First-principles data

formula & symmetry & expt. & functional & computed energy band gap [eV] \\
\hline
Tl2HfSi3O9 & P63/m & - & DD-r2SCANH with spin-orbit coupling & 5.59 \\
rhombohedral Cl6GeHf & R3 & - & HSE06 hybrid DFT & 4.45 \\
monoclinic Cu3Hf2NaO6 & C2/m & - & HSE06 hybrid DFT & 3.68 \\
trigonal MoS2SeTeZr & P-3m1 & - & rev-vdW-DF2 & 0.00 \\
rhombohedral GeSe2Sn & R3m & - & r2SCAN+rVV10 & 0.35 \\
orthorhombic Au2GaRb & Pmna & - & r2SCAN meta-GGA & 0.00 \\
trigonal Co5Cu3Sc6Sn6 & P3m1 & - & HSE06 hybrid DFT & 0.00 \\
rhombohedral calcium titanate & R-3c & CaTiO3 (orthorhombic perovskite, Pnma): band gap 3.5 eV & r2SCANh & 3.64 \\
orthorhombic K2S2Te & Cmc21 & - & DD-r2SCANH with spin-orbit coupling & 2.14 \\
NiTe2O5 & Pnma & - & r2SCAN+U & 3.10 \\
cubic Fe16Ga7GeSc6 & Fm-3m & - & r2SCAN meta-GGA & 0.00 \\
RbNaAl2(CN2)4 & P4122 & - & HSE06 hybrid DFT & 5.28 \\